rocksalt lead(II) telluride (space group Fm-3m), +0.5% uniaxial strain along [001] by PW91 => atomic volume 35.2 Å³ per atom; vs experiment: unstrained PbTe (Fm-3m): volume = 33.60 Å³/atom (diffraction)